Calculated properties

crystal; symmetry; case; method; result; experimental value
magnesium zirconium nitride (MgZr3N); Pm-3m; (111)-oriented surface; r²SCAN; vacuum work function 4.23 eV; -
Sc6SeO12; R-3; -; r²SCAN; cell volume per atom 10.9 Å³ per atom; -
rhombohedral Sb2Te3; R-3m; -; r2SCAN+D4; bulk modulus B 28 GPa; bulk modulus = 40 GPa (equation of state with B' = 4.0)
NbFeP; Pnma; -; r²SCAN; enthalpy of formation -0.79 eV per atom; -
strontium magnesium phosphide (SrMg5P4); P-3m1; -; r²SCAN; "rigidity modulus 35 GPa; modulus of elasticity 88 GPa"; -
lithium aluminum selenide (LiAlSe2); Pna21; -; the study of doping limits (r2SCAN, against HSE06's band edges); "CBM energy minus n-type Fermi-level pinning energy 0.82 eV; p-type pinning level E_pin − E_VBM 0.57 eV; larger of the n-type and p-type doping limits 0.82 eV"; -
lithium vanadium nitride (LiVN2); Pna21; -; HSE06; calculated smallest valence-to-conduction band separation at the same k-point 2.68 eV; -
intermetallic CeRhZn2; Cmcm; (111)-oriented surface; r²SCAN; surface energy per unit area 1.26 J m⁻²; -